Calculated properties

- SrHgS2 (space group R-3m): r2SCAN with spin-orbit coupling Rashba contribution to the spin texture at the conduction band edge (r2SCAN) 0.00 %, valence-band-edge valley splitting calculated with r²SCAN 0.000 meV
- Mn5Co24 (space group I-43m): r2SCAN mass per unit volume 8.52 g cm⁻³, ΔE vs. competing phases 17 meV per atom, cohesive energy per atom 4.53 eV/atom, density of states at the Fermi level 0.78 per eV per atom
- Ag16Be8Si8Te31Se (space group P1): HSEsol magnetic moment per atom 0.00 μ_B/atom
- Li2HfWO6 (space group R3): HSE06 magnetic moment per atom 0.00 μ_B/atom
- Sc7In8NbF48 (space group R-3): r2SCAN volume 15.2 Å3/atom
- BaY2Te4 (101) (space group Pnma): r2SCAN+rVV10 γ_surf 0.70 J m⁻²
- ordered Mg0.125Zn0.875O (space group P3m1): r2SCAN, without spin-orbit coupling, over all directions electron band mass 0.24 m_e
- 1T-Sc2CCl2: r2SCAN+rVV10 magnetic moment per atom 0.00 μ_B/atom
- ZnMo8O10 (space group I4_1md): r2SCAN+rVV10 magnetic moment per atom 0.00 μ_B/atom
- Ta4FeCu (space group P4/mcc): r2SCAN site magnetic moment (max.) 1.56 μ_B, J_s 0.00 T, absolute spin polarisation at the Fermi level 0.00 %, lowest energy among non-FM spin configurations, referenced to FM -9 meV per magnetic atom
- InAl4Sb5 (space group Imm2), (100) surface: RPBE energy of hydrogen adsorption with the revised Perdew–Burke–Ernzerhof (RPBE) functional 0.62 eV
- HfNCl (space group R-3m): r2SCAN+D4 volume 17.2 Å3/atom
- BaCaTi2O6 (space group Fm-3m): r2SCAN mass per unit volume 5.06 g cm⁻³, ΔE vs. competing phases 57 meV per atom, cohesive energy per atom 6.42 eV/atom
- La3Ni (011) (space group Pnma): r2SCAN electron work function 2.67 eV
- KNaTe (space group Pnma): HSE06+D3 theoretical E_g (direct) 3.13 eV, theoretical E_g^SOC 2.91 eV, mass per unit volume 3.39 g cm⁻³, ΔE vs. competing phases -62 meV per atom
- CuAu-I ordered In0.5Ga0.5As (space group P-4m2): HSE06 with spin-orbit coupling where it matters, at 300 K hole density-of-states effective mass (HSE06) 0.27 m_e
- ErCrF6 (space group Fm-3m): r2SCAN+U volume 16.6 Å3/atom
- MgSeO3 (space group Pnma), (001) surface: r2SCAN+rVV10 γ_surf 0.54 J m⁻²
- MgAl2S4 (space group R-3m), start: r²SCAN: G0W0@r2SCAN minimum direct gap from r²SCAN-based G₀W₀ 3.98 eV, direct QP gap minus fundamental QP gap (G_0W_0 from r2SCAN) 0.05 eV; vs measured: MgAl2S4 (Pnma): band gap 4.33 eV (single crystal, 13 K, optical absorption)
- MgZn2Se3 (space group Cc): DD-RSH-CAM with spin-orbit coupling theoretical energy band gap 3.38 eV
- KYP2O7 (space group P2_1/m): r2SCAN volume 15.4 Å3/atom
- La2CoGaO6 (space group Pmma), neutral O vacancy: r2SCAN+rVV10 M_tot(with vacancy) − M_tot(pristine) 0.00 μ_B
- ordered GaSb0.25As0.75 (space group P-43m), Al at an interstitial site: the study of a defect (r2SCAN+rVV10, against HSE06's band edges) defect formation energy at mid-gap under the most favorable growth conditions 2.99 eV, ΔE_f of the interstitial (E_F at mid-gap, μ of the pure element) 2.66 eV
- YPt5As (001) (space group P4/mmm), sites: 1: RPA, on RPBE's structures RPA adsorption energy of O 1.89 eV